| Formula | Space group | System | Functional | Remark | Result | measured |
|---|---|---|---|---|---|---|
| Zn2SnGeO6 | C2/m, monoclinic | uniaxial [001] strain of +2% | HSE06@PBE | - | computed smallest direct gap 3.211 eV | - |
| InBi | F-43m | - | PBE | doubtful | density of states within about 0.2 eV of the Fermi level 0.116 states/eV per atom | - |
| Au3Fe | C2/m, monoclinic | - | WC | - | magnetic moment 0.76 μB per atom | Au3Fe (alloy, Fm-3m): saturation moment per atom = 0.725 μB |
| MnZn4 | Im-3m, cubic | uniaxial [001] strain of +1% | PBE | not the ground state | magnetic moment 0.00 μB per atom | - |
| RhIrAl2 | P4/mmm | on the lattice of RhCoAl2 | LDA (VWN) | - | computed band gap 0.00 eV | - |
| hcp Mo | - | - | r2SCAN | - | density of states within about 0.2 eV of the Fermi level 1.170 states/eV per atom; mean Fermi velocity 5.458 10⁵ m/s | - |
| KCuVN2 | P-4m2, tetragonal | -1.5% (001) biaxial strain, out-of-plane dimension fixed | r2SCAN | doubtful | magnetic moment 0.20 μB per atom | - |
| Ba2AuGaH8 | P4mm, tetragonal | - | PBE+D3(BJ) | - | density 5.780 g/cm³; mean distance to the nearest neighbour 2.095 Å; lattice constant a 3.793 Å; lattice constant c 10.97 Å; mean distance from the H site to its first shell of neighbours 2.454 Å | - |
| SnGeSi2O8 | Cmm2 | -1% biaxial strain in the (001) plane | PBEsol | - | electron effective mass 0.32 electron masses | - |
| WMoN2 | Pmm2 | -0.75% uniaxial strain along [010] | PBEsol | - | density of states within about 0.2 eV of the Fermi level 0.511 states/eV per atom; mean Fermi velocity 5.424 10⁵ m/s; energy relative to the unstrained cell 1.036 meV/atom; uniaxial stress, positive in tension -4.535 GPa | - |
| K2CrO4 | Cmcm, orthorhombic | - | PBE | doubtful | hole mass (harmonic mean over directions) 6.937 m_e | - |
| Cd3HgS2Se2 | Pm, monoclinic | - | GLLB-SC | - | electron effective mass 0.09 electron masses | - |